DFT results

Formula & Space group & Method & Total (electronic + ionic) dielectric constant & experimental value \\
\hline
ZrSe3 & P2_1/m, no. 11 & r2SCAN+D4 & 12.2 & - \\
orthorhombic perovskite BaZrS3 & - & revPBE & 120.0 & static permittivity 80 (distorted perovskite (GdFeO3 type), single crystal, impedance spectroscopy) \\
Ag6Mo10O33 & P-1, no. 2 & r2SCANh & 19.7 & static permittivity 14 (ceramic, microwave frequency, sintered at 500 °C) \\
aragonite CaCO3 & Pnma & LDA & 9.1 & static permittivity 8.67 (aragonite, at 1 MHz) \\